First-principles data

Li2AuAs (C2/c); HSEsol; calculated bandgap: 0.6 eV
Ag2MnF6 (P-3m1); DFT-HSE06; calculated bandgap: 3.7 eV
RuPSe (P21/c); GW (G0W0@r2SCAN); calculated bandgap: 0.7 eV
Cs2Hg5Br2Cl10 (C2/m); DFT-HSE06; calculated bandgap: 3.2 eV
As2O3 (Pna21); r2SCAN+D4; calculated bandgap: 4.2 eV [lab value: As2O3 (phase not stated): band gap = 4.0 eV]
NaBeF3 (P212121); DFT-HSE06; calculated bandgap: 9.6 eV
α-GaGeTe; DFT-HSE06; calculated bandgap: 0.9 eV
HgO (P4122); r2SCAN+rVV10; calculated bandgap: 1.8 eV [lab value: HgO (Pnma): band gap = 1.9 eV (powder)]
Rb2CaTiF6 (Fm-3m); DFT-HSE06; calculated bandgap: 2.0 eV
CuTeCl (P4122); DFT-HSE06; calculated bandgap: 1.8 eV [lab value: CuTeCl (I41/amd): optical gap = 1.4 eV (single crystal, 298 K, spectral reflectance)]
ordered In0.75Ga0.25S (P-6m2); DD-r2SCANH with spin-orbit coupling; calculated bandgap: 2.3 eV
KBa2ScS4 (Cmmm), start: HSE06; GW (G0W0@HSE06); calculated bandgap: 3.7 eV
LiF (Fm-3m); DD-r2SCANH; calculated bandgap: 15.7 eV [lab value: band gap = 13.7 eV (single crystal, direct)]
Ti2SCl2 (P-3m1), NM calculation; rev-vdW-DF2; calculated bandgap: 0.0 eV
ErPd2Sn (Fm-3m); DFT-r2SCAN (remark: 4f levels left out); calculated bandgap: 0.0 eV [lab value: band gap = 0 eV (a metal, no gap)]
Y3BiSe6 (P21/m); DFT-HSE06; calculated bandgap: 1.6 eV
wurtzite-stannite Cu2CdSiS4; DFT-HSE06; calculated bandgap: 2.4 eV [lab value: band gap = 2.45 eV (orthorhombic)]
Cs3LaV2O8 (P-3m1); DFT-HSE06; calculated bandgap: 5.0 eV
TlAlTi2O6 (Cmcm); r2SCAN+rVV10; calculated bandgap: 3.3 eV
α-As2Te3 (C2/m); rev-vdW-DF2; calculated bandgap: 0.3 eV [lab value: band gap = 1.0 eV (monoclinic, 0 K)]
InTa3O9 (P-1); DFT-r2SCAN; calculated bandgap: 3.8 eV
CaMn2O4 (Fddd); DFT-HSE06; calculated bandgap: 3.7 eV
CsSmCdSe3 (Cmcm); DFT-HSE06 (remark: 4f levels left out); calculated bandgap: 3.0 eV [lab value: band gap = 2.47 eV (single crystal, (010) face)]
AgAsF6 (R-3); DFT-HSE06; calculated bandgap: 4.5 eV